formula, symmetry, system, experiment, theory, remark, result
C1 Hf4 N3, "Pm-3m, cubic", "substitutional sulfur impurity at the carbon site, site fraction 1/4", -, r²SCAN, -, a 4.581 angstrom; mean dopant–neighbour distance over the 6 closest atoms 2.447 angstrom; change in average atomic volume 2.615 %
O3-NaCoO2, -, "(11-20) surface plane, film thickness 7.2 Å", -, r²SCAN, -, conduction band minimum below the vacuum level 3.12 eV
Bi1 Br1 Cd1 S2, "C2/m, monoclinic", "(100) surface plane, film thickness 6.6 Å", -, PBE, -, surface energy per unit area 0.37 J m⁻²
S1 Se3 W2, "Cm, monoclinic", -, -, PBE+D3(BJ), -, V/N 19.3 Å^3/atom
Bi1 Cu1, "P6_3/mmc, hexagonal", "(11-20) surface plane, film thickness 8.7 Å", -, PBEsol, -, workfunction 4.26 eV
Ni2 Ru1 Si6, "I4/mmm, tetragonal", "(100) surface plane, film thickness 7.8 Å", -, PBE, -, average nearest-neighbor distance ⟨dNN⟩ 2.330 angstrom; extent of the slab's atomic coordinates along the surface normal 5.981 angstrom; separation of the closest pair of atoms 2.272 angstrom
body-centered tetragonal In, -, -, -, r²SCAN, -, density of electronic states g(E) within roughly 0.2 eV on either side of the Fermi level 0.462 states/eV per atom; mean Fermi velocity ⟨vF⟩ 15.35 10⁵ m/s
hexagonal MoTe2, -, "2D sheet, 1-layer", -, optB88-vdW, doubtful: it includes the strain energy of another functional's geometry, formation energy from the elements -0.07 eV/atom
Mo1 Te4 W1, "Cm, monoclinic", "2D sheet, 1-layer", -, HSEsol, -, calculated energy band gap 1.46 eV
N1 O1 Sc1 V1, "R3m, rhombohedral", "(11-20) surface plane, film thickness 6.0 Å", -, PET-OMAD-S (machine-learned potential), -, surface energy per unit area 2.08 J m⁻²
Ga1 In1 N2, "R3m, rhombohedral", "neutral interstitial indium, 28 atoms per supercell", "In0.5Ga0.5N (alloy, wurtzite, P63mc): band gap 1.75 eV (film, 295 K, optical absorption)", LDA, -, calculated largest gap near EF 0.393 eV; calculated highest occupied to lowest unoccupied eigenvalue gap 0.000 eV
PtCrSb2, P-3m1, "(10-10) surface, 3.6 Å film", -, PBE, -, density of electronic states g(E) within roughly 0.2 eV on either side of the Fermi level 0.573 states/eV per atom; spin polarisation of the electronic states near the Fermi level 41.25 %; maximum local spin moment 4.199 Bohr magnetons
ZrO2, Pca21, "(010) surface, 5.1 Å film", "ZrO2 (amorphous): mean surface energy 0.5 J/m² (surface in air, drop solution calorimetry)", r²SCAN, -, surface energy per unit area 1.72 J m⁻²
Al1 F6 Ga1, "P4/mmm, tetragonal", -, -, PBEsol, doubtful, direction-averaged hole mass mh (harmonic mean) 3.103 m_e
Co1 Cr2 O4, "I4_1/amd, tetragonal", "substitutional manganese impurity at the cobalt site, site fraction 1/4", -, r²SCAN, -, total spin magnetic moment of the cell 10 Bohr magnetons; maximum local spin moment 4.371 Bohr magnetons
N2 Si1 Zn1, "P3m1, trigonal", "(11-20) surface plane, film thickness 9.2 Å", -, LDA, doubtful: it includes the strain energy of another functional's geometry, surface energy per unit area 1.34 J m⁻²